[hybrid DFT (HSE06)] Ba4CeTiO8 (space group Cmmm): calculated smallest direct band-gap energy E_g,dir = 4.23 eV
[hybrid DFT (HSE06)] pyrochlore neodymium dititanate (remark: 4f levels left out): calculated smallest direct band-gap energy E_g,dir = 4.47 eV
[hybrid DFT (HSE06)] Sr2Al2SiO7 (space group Cmm2): calculated smallest direct band-gap energy E_g,dir = 5.98 eV; vs experimental value: Sr2Al2SiO7 (tetragonal, P-421m): optical gap 5.72 eV (powder, host absorption edge, undoped, diffuse reflectance)
[hybrid DFT (HSE06)] K3Na2AuP2 (space group P63/mmc): calculated smallest direct band-gap energy E_g,dir = 1.27 eV, calculated SOC-corrected band gap = 1.21 eV
[hybrid DFT (HSE06)] AgSnF6 (space group P-1): calculated smallest direct band-gap energy E_g,dir = 2.97 eV
[hybrid DFT (HSE06)] Hf3ZrO8 (space group P-1): calculated smallest direct band-gap energy E_g,dir = 5.62 eV, mass density = 9.01 g/cm^3, ΔE vs. competing phases = 0 meV/atom
[hybrid DFT (HSE06)] Hf3SnO8 (space group P2): calculated smallest direct band-gap energy E_g,dir = 5.63 eV, calculated SOC-corrected band gap = 5.51 eV
[hybrid DFT (HSE06)] CuPt2Se4 (space group P2/m): calculated smallest direct band-gap energy E_g,dir = 0.79 eV, calculated SOC-corrected band gap = 0.46 eV
[hybrid DFT (HSE06)] BaHgO2 (space group R-3m): calculated smallest direct band-gap energy E_g,dir = 4.02 eV
[hybrid DFT (HSE06)] Y7Ta3O18 (space group P-1): calculated smallest direct band-gap energy E_g,dir = 4.72 eV
[hybrid DFT (HSE06)] MgV4O8 (space group Imm2): calculated smallest direct band-gap energy E_g,dir = 2.31 eV, mass density = 4.07 g/cm^3, ΔE vs. competing phases = 84 meV/atom
[hybrid DFT (HSE06)] Cu4Sn7S16 (space group R3m): calculated smallest direct band-gap energy E_g,dir = 1.04 eV, calculated SOC-corrected band gap = 0.99 eV, mass density = 4.58 g/cm^3, ΔE vs. competing phases = 13 meV/atom; vs experimental value: Cu4Sn7S16 (trigonal, R-3m): band gap 0.8 eV, density 4.697 g/cm³ (single crystal, calculated from X-ray cell)
[hybrid DFT (HSE06)] half-Heusler ZrRhSb: calculated smallest direct band-gap energy E_g,dir = 2.49 eV, calculated SOC-corrected band gap = 1.49 eV
[hybrid DFT (HSE06)] Cu2ZnSiTe2Se2 (space group C2): calculated smallest direct band-gap energy E_g,dir = 1.36 eV, calculated SOC-corrected band gap = 1.21 eV
[hybrid DFT (HSE06)] β-silver(I) molybdate: calculated smallest direct band-gap energy E_g,dir = 3.59 eV, calculated SOC-corrected band gap = 3.50 eV; vs experimental value: optical gap 3.38 eV (the highest of five samples, the lowest being 3.30 eV, at an unstated temperature, by diffuse reflectance, on a powder)
[hybrid DFT (HSE06)] NaAgO (space group I4/mmm): calculated smallest direct band-gap energy E_g,dir = 2.60 eV, calculated SOC-corrected band gap = 2.42 eV, mass density = 4.66 g/cm^3, ΔE vs. competing phases = -61 meV/atom